r2SCANh run on Cu2Li3O4 [C2/m] finished: maximum on-site magnetic moment = 0.69 Bohr magnetons, μ_0M = 0.00 T
r2SCAN run on Os2BaO6 [P-31m] finished: maximum on-site magnetic moment = 1.16 Bohr magnetons, μ_0M = 0.00 T
r2SCAN+U run on BaCo4InO7 [F-43m] finished: maximum on-site magnetic moment = 2.47 Bohr magnetons, μ_0M = 0.00 T, magnitude of the spin polarization at the Fermi level = 0.0 %, FM stabilisation energy against the most favourable competing order = -82 meV per magnetic atom
r2SCAN run on NiCo5Mg2C2 [P4/mmm] finished: maximum on-site magnetic moment = 1.26 Bohr magnetons, μ_0M = 0.00 T, magnitude of the spin polarization at the Fermi level = 0.0 %, FM stabilisation energy against the most favourable competing order = -17 meV per magnetic atom
r2SCAN run on Ni20Fe2Mn3Sc5 [C2] finished: maximum on-site magnetic moment = 4.02 Bohr magnetons, μ_0M = 0.80 T, magnitude of the spin polarization at the Fermi level = 73 %, FM stabilisation energy against the most favourable competing order = 70 meV per magnetic atom
r2SCAN run on Mn4KAs3 [P4/mmm] finished: maximum on-site magnetic moment = 3.96 Bohr magnetons, μ_0M = 0.00 T, FM stabilisation energy against the most favourable competing order = -388 meV per magnetic atom
PBE run on diiron arsenide [P-62m] finished: maximum on-site magnetic moment = 2.34 Bohr magnetons, μ_0M = 0.96 T, magnitude of the spin polarization at the Fermi level = 80 %, FM stabilisation energy against the most favourable competing order = 48 meV per magnetic atom; vs expt.: Fe2As (Cu2Sb type, P4/nmm): ordered moment = 2.05 μB (for Fe, site M(II))
r2SCAN run on LiYb2Cl6 [P-31m] finished: maximum on-site magnetic moment = 0.49 Bohr magnetons, μ_0M = 0.05 T, magnitude of the spin polarization at the Fermi level = 100 %
r2SCAN run on In2ZrSc [P4/mmm] finished: maximum on-site magnetic moment = 0.43 Bohr magnetons, μ_0M = 0.07 T, magnitude of the spin polarization at the Fermi level = 21 %, FM stabilisation energy against the most favourable competing order = 0.0 meV per magnetic atom
PBE run on MoGd2O4N [C2/m] finished: maximum on-site magnetic moment = 6.80 Bohr magnetons, μ_0M = 0.00 T, FM stabilisation energy against the most favourable competing order = -4 meV per magnetic atom
r2SCAN run on Co4KO8 [I4/m] (remark: the magnetic order is undecided) finished: maximum on-site magnetic moment = 0.51 Bohr magnetons, μ_0M = 0.00 T, magnitude of the spin polarization at the Fermi level = 0.0 %, FM stabilisation energy against the most favourable competing order = -1.8 meV per magnetic atom
r2SCAN run on PtNiCo6 [Fm-3m] finished: maximum on-site magnetic moment = 2.06 Bohr magnetons, μ_0M = 1.61 T, magnitude of the spin polarization at the Fermi level = 61 %, FM stabilisation energy against the most favourable competing order = 134 meV per magnetic atom
r2SCAN+U run on FeTiO3 [Cc] finished: maximum on-site magnetic moment = 3.40 Bohr magnetons, μ_0M = 0.00 T, FM stabilisation energy against the most favourable competing order = -22.7 meV per magnetic atom; vs expt.: FeTiO3 (R-3): ordered moment = 4 μB (for Fe, approximate, neutron diffraction)
r2SCAN run on MnNa2O2 [Immm] finished: maximum on-site magnetic moment = 2.66 Bohr magnetons, μ_0M = 0.00 T, FM stabilisation energy against the most favourable competing order = -68.6 meV per magnetic atom
r2SCAN run on FeBi4S7 [C2/m] finished: maximum on-site magnetic moment = 3.38 Bohr magnetons, μ_0M = 0.00 T, FM stabilisation energy against the most favourable competing order = -23 meV per magnetic atom; vs expt.: ordered moment = 4.39 μB (monoclinic C2/m, for Fe, 6 K, neutron powder diffraction)
r2SCAN run on Co2MnGe2 [P-3m1] finished: maximum on-site magnetic moment = 3.35 Bohr magnetons, μ_0M = 0.00 T, magnitude of the spin polarization at the Fermi level = 0.0 %, FM stabilisation energy against the most favourable competing order = -30.8 meV per magnetic atom
r2SCAN run on FeMn4Sb4As [C2/c] finished: maximum on-site magnetic moment = 3.76 Bohr magnetons, μ_0M = 0.99 T, magnitude of the spin polarization at the Fermi level = 12 %, FM stabilisation energy against the most favourable competing order = 52 meV per magnetic atom
r2SCAN+rVV10 run on Co2Cs8S5Cl3 [Cm] (remark: the magnetic order is undecided) finished: maximum on-site magnetic moment = 2.28 Bohr magnetons, μ_0M = 0.00 T, FM stabilisation energy against the most favourable competing order = -97 meV per magnetic atom
r2SCAN run on Cu2CaO3 [Pmmn] finished: maximum on-site magnetic moment = 0.51 Bohr magnetons, μ_0M = 0.00 T, FM stabilisation energy against the most favourable competing order = -116 meV per magnetic atom; vs expt.: ordered moment = 0.2 μB (for Cu)
r2SCAN run on ScEu2P2Cl [P-3m1] finished: maximum on-site magnetic moment = 6.75 Bohr magnetons, μ_0M = 1.14 T, magnitude of the spin polarization at the Fermi level = 82 %, FM stabilisation energy against the most favourable competing order = 4 meV per magnetic atom
r2SCAN+U run on VNaF3 [Pnma] finished: maximum on-site magnetic moment = 2.27 Bohr magnetons, μ_0M = 0.00 T, FM stabilisation energy against the most favourable competing order = -4 meV per magnetic atom
r2SCAN+U run on LiGaCrVO7 [P1] (remark: the magnetic order is undecided) finished: maximum on-site magnetic moment = 0.83 Bohr magnetons, μ_0M = 0.09 T, FM stabilisation energy against the most favourable competing order = -0.2 meV per magnetic atom
r2SCAN run on TiCr2Se4 [C2/m] finished: maximum on-site magnetic moment = 3.16 Bohr magnetons, μ_0M = 0.66 T, magnitude of the spin polarization at the Fermi level = 100 %, FM stabilisation energy against the most favourable competing order = 26 meV per magnetic atom
r2SCAN+U run on Fe3O4F [Cc] finished: maximum on-site magnetic moment = 3.90 Bohr magnetons, μ_0M = 0.00 T, FM stabilisation energy against the most favourable competing order = -212 meV per magnetic atom
r2SCAN+U run on FeNiRb2O4 [C2] finished: maximum on-site magnetic moment = 3.63 Bohr magnetons, μ_0M = 0.00 T, FM stabilisation energy against the most favourable competing order = -310 meV per magnetic atom
r2SCAN run on TaMnB2 [Pmc21] finished: maximum on-site magnetic moment = 2.50 Bohr magnetons, μ_0M = 0.67 T, magnitude of the spin polarization at the Fermi level = 2 %, FM stabilisation energy against the most favourable competing order = 11 meV per magnetic atom
r2SCAN+U+rVV10 run on AlMnBr5 [C2/c] finished: maximum on-site magnetic moment = 4.50 Bohr magnetons, μ_0M = 0.00 T, FM stabilisation energy against the most favourable competing order = -11 meV per magnetic atom
r2SCAN run on Mn6AgZnC2 [Fm-3m] finished: maximum on-site magnetic moment = 3.14 Bohr magnetons, μ_0M = 1.84 T, magnitude of the spin polarization at the Fermi level = 4 %, FM stabilisation energy against the most favourable competing order = 10 meV per magnetic atom
r2SCAN+rVV10 run on TiTlF4 [C2/c] (remark: the magnetic order is undecided) finished: maximum on-site magnetic moment = 0.70 Bohr magnetons, μ_0M = 0.13 T, FM stabilisation energy against the most favourable competing order = 0.0 meV per magnetic atom
r2SCAN run on NiFe2MnB2 [Fmm2] finished: maximum on-site magnetic moment = 2.85 Bohr magnetons, μ_0M = 1.66 T, magnitude of the spin polarization at the Fermi level = 37 %, FM stabilisation energy against the most favourable competing order = 85.4 meV per magnetic atom
PBE run on CrCs3Cl6 [P2_1/c] finished: maximum on-site magnetic moment = 2.67 Bohr magnetons, μ_0M = 0.00 T, FM stabilisation energy against the most favourable competing order = 0.0 meV per magnetic atom
r2SCAN run on WGd2O6 [P2/c] finished: maximum on-site magnetic moment = 6.83 Bohr magnetons, μ_0M = 0.00 T, FM stabilisation energy against the most favourable competing order = -4 meV per magnetic atom